K$_3$CuSb$_2$ [No. 4] by HSE06 -> calculated direct gap E$_g$^dir 1.26 eV, calculated band gap with SOC 1.22 eV
Mn$_3$Ti$_5$N$_5$ [No. 123] by r2SCAN -> largest site-resolved magnetic moment 3.75 Bohr magnetons, net magnetization 0.00 T, modulus of the electron spin polarization P(E$_F$) 0.00 %, E(lowest non-FM order) − E(FM) -101 meV per magnetic atom
Rb3AsSe4 [Pnma] by HSE06 -> calculated direct gap E$_g$^dir 2.34 eV, ρ 3.71 g/cm³, formation energy ΔE$_{cp}$ relative to the most competing phases -32 meV atom⁻¹
SrRu2Si [P21/m] by r2SCAN -> magnetic moment 0.00 μB per atom
Sc$_2$ZrTaN$_5$ [No. 55] by r2SCAN -> V/N 11.6 Å3/atom
Co$_3$(BO$_3$)$_2$ [No. 58] by r2SCAN+U -> mean discharge potential against lithium with a lower cut-off of 1.5 V 2.25 V, gravimetric Li capacity (1.5 V lower cut-off) 546 mAh/g, volume expansion on discharge to 1.5 V vs. Li metal 46 %, proportion of total capacity available from complete Co reduction 100 %
Mg$_{10}$Mn$_2$V$_3$O$_{15}$ [No. 8] by r2SCAN+U -> ρ 4.26 g/cm³, formation energy ΔE$_{cp}$ relative to the most competing phases 31 meV atom⁻¹
NaIn4Bi3 [P-3m1] by r2SCAN+rVV10 -> compression modulus 28 GPa
MnOs$_4$Ga [No. 164] by r2SCAN -> V/N 14.1 Å3/atom
Ta$_4$SnAs$_5$ [No. 25] by r2SCAN+rVV10 -> magnetic moment 0.00 μB per atom
Al2TeS5 [C2/m] by r2SCAN+rVV10 -> ρ 3.30 g/cm³, formation energy ΔE$_{cp}$ relative to the most competing phases 24 meV atom⁻¹, cohesive energy 3.94 eV per atom
(10-10)-oriented Fe$_6$Ta$_4$O$_{19}$ surface [No. 162] by r2SCAN -> E$_{surf}$ 0.71 J m-2
SrGe$_4$ [No. 164] by r2SCAN+rVV10 -> G 42 GPa, E 102 GPa
YCo3Cu2 [P6/mmm] by r2SCAN -> compression modulus 127 GPa
In3Ti2N5 [I4/mmm] by r2SCAN -> enthalpy of formation -0.48 eV per atom
SrCoMnN$_2$ [No. 146] by r2SCAN (remark: the magnetic order is undecided) -> magnetic moment 0.27 μB per atom
Mn$_2$Co$_3$Ga [No. 166] by r2SCAN -> compression modulus 145 GPa
CaReO3 [Pnma] by HSE06 -> calculated direct gap E$_g$^dir 2.60 eV
Zr3RuO [Cmcm], (001) surface by r2SCAN -> E$_{vac}$ − E$_F$ 3.30 eV
Li$_2$BeGeO$_4$ [No. 82] by r2SCAN -> compression modulus 110 GPa
Ag2WO4 [P1] by HSE06 -> calculated direct gap E$_g$^dir 3.13 eV, ρ 6.79 g/cm³; vs experimental value: Ag2WO4 (Fd-3m): band gap = 3.21 eV (powder, diffuse reflectance); Ag2WO4 (high-temperature, Pnn2): density = 7.88 g/cm³
WIr2Be9 [Pmmn] by r2SCAN -> enthalpy of formation -0.33 eV per atom
YMo$_2$N$_5$ [No. 2] by r2SCAN -> enthalpy of formation -0.78 eV per atom
β-SrBr$_2$ [No. 225] by r2SCAN -> magnetic moment 0.00 μB per atom
Cs4SnTe4 [P-43m], (411) surface by r2SCAN+rVV10 -> E$_{surf}$ 0.17 J m-2
(111)-oriented Ti$_2$VGa surface [No. 123] by r2SCAN -> E$_{surf}$ 1.91 J m-2
Ru$_2$O$_5$ [No. 20] by r2SCAN+rVV10 -> ρ 6.42 g/cm³, cohesive energy 5.03 eV per atom, DOS at E$_F$ 0.129 per eV per atom
ScBeCH [No. 186] by r2SCAN -> V/N 8.9 Å3/atom
MnAlSn [No. 63] by r2SCAN -> largest site-resolved magnetic moment 3.41 Bohr magnetons, net magnetization 0.00 T, modulus of the electron spin polarization P(E$_F$) 0.00 %, E(lowest non-FM order) − E(FM) -81 meV per magnetic atom
Ti$_5$Sn$_2$Si [No. 140] by r2SCAN -> energy liberated on incorporation of H$_2$ 1.28 eV per molecule, gravimetric H$_2$ uptake in the first step 0.40 %
Li$_5$Fe$_3$O$_8$ [No. 12], double counting: following, bands: pbesol, kelvin: 600 by PBEsol+DMFT at 600 K -> magnetic-ion character at the poorer band edge in DMFT, set to 0 if gapless or if a wide band determines the gap 27 %
TiNi$_2$Si$_2$Bi [No. 31] by r2SCAN -> enthalpy of formation -0.50 eV per atom